Computed values

At the rev-vdW-DF2 level, NaHSe (space group Ama2) shows a longitudinal speed of sound in a polycrystal of 2.466 km/s, a transverse speed of sound in a polycrystal of 1.277 km/s and an elastic Debye temperature of 150.6 K.
According to PET-OMAD-S (machine-learned potential), Ir7Hg (space group Fm-3m, No. 225) has a longitudinal speed of sound in a polycrystal of 4.958 km/s, a transverse speed of sound in a polycrystal of 2.828 km/s and an elastic Debye temperature of 382.2 K.
At the MACE-MPA-0 (machine-learned potential) level, HfCoCu4 (space group F-43m, No. 216) shows a longitudinal speed of sound in a polycrystal of 4.795 km/s, a transverse speed of sound in a polycrystal of 2.454 km/s and an elastic Debye temperature of 346.9 K.
At the PET-OMat-S (machine-learned potential) level, Fe3NiN4 (space group P-43m) shows a longitudinal speed of sound in a polycrystal of 7.319 km/s, a transverse speed of sound in a polycrystal of 2.876 km/s and an elastic Debye temperature of 456.7 K.
At the DFT (PBEsol) level, FeS (space group P-6m2) (on the lattice of TiS) shows a longitudinal speed of sound in a polycrystal of 4.804 km/s, a transverse speed of sound in a polycrystal of 2.824 km/s and an elastic Debye temperature of 383.8 K. Experiment gives unstrained FeS (P4/nmm) a Debye temperature of 253.7 K (single crystal, calorimetric, T^3 term of heat capacity).
According to MACE-MPA-0 (machine-learned potential), Sc3AlO (space group Pm-3m, No. 221) has a longitudinal speed of sound in a polycrystal of 7.095 km/s, a transverse speed of sound in a polycrystal of 4.269 km/s and an elastic Debye temperature of 546.8 K.
At the DFT (r2SCAN) level, A15 Mo3Ge shows a longitudinal speed of sound in a polycrystal of 6.515 km/s, a transverse speed of sound in a polycrystal of 3.587 km/s and an elastic Debye temperature of 482.5 K. Measurements on it find a Debye temperature of 510 K (polycrystal, calorimetric, low-temperature specific heat).
At the HSE03 level, Y2TeS (space group R3m) shows a longitudinal speed of sound in a polycrystal of 5.081 km/s, a transverse speed of sound in a polycrystal of 2.968 km/s and an elastic Debye temperature of 336.5 K.
According to vdW-DF-cx, AgSnSb (space group F-43m) has a longitudinal speed of sound in a polycrystal of 3.072 km/s, a transverse speed of sound in a polycrystal of 0.949 km/s and an elastic Debye temperature of 108.0 K.
According to DFT (PBEsol), Th2NAsO (space group P1) has a longitudinal speed of sound in a polycrystal of 4.906 km/s, a transverse speed of sound in a polycrystal of 2.736 km/s and an elastic Debye temperature of 337.6 K.
At the PET-OMat-S (machine-learned potential) level, MnNi3S4 (space group P-43m, No. 215) shows a longitudinal speed of sound in a polycrystal of 4.277 km/s, a transverse speed of sound in a polycrystal of 2.248 km/s and an elastic Debye temperature of 289.9 K.
At the MACE-MPA-0 (machine-learned potential) level, TiFeCoIn (space group F-43m) shows a longitudinal speed of sound in a polycrystal of 5.221 km/s, a transverse speed of sound in a polycrystal of 2.807 km/s and an elastic Debye temperature of 385.0 K.
According to PET-OMat-S (machine-learned potential), MoMg6 (space group Fm-3m, No. 225) has a longitudinal speed of sound in a polycrystal of 5.794 km/s, a transverse speed of sound in a polycrystal of 3.481 km/s and an elastic Debye temperature of 409.1 K.
At the PET-OMAD-S (machine-learned potential) level, VSi (space group P213, No. 198) shows a longitudinal speed of sound in a polycrystal of 7.254 km/s, a transverse speed of sound in a polycrystal of 3.622 km/s and an elastic Debye temperature of 515.2 K.
According to EAM (force field), Ag7Pb (space group Fm-3m, No. 225) has a longitudinal speed of sound in a polycrystal of 3.151 km/s, a transverse speed of sound in a polycrystal of 1.253 km/s and an elastic Debye temperature of 159.3 K.
At the MACE-MPA-0 (machine-learned potential) level, LiPd2Sb (space group Fm-3m, No. 225) (on the lattice of YPd2Sb) shows a longitudinal speed of sound in a polycrystal of 2.489 km/s, a transverse speed of sound in a polycrystal of 1.143 km/s and an elastic Debye temperature of 142.0 K.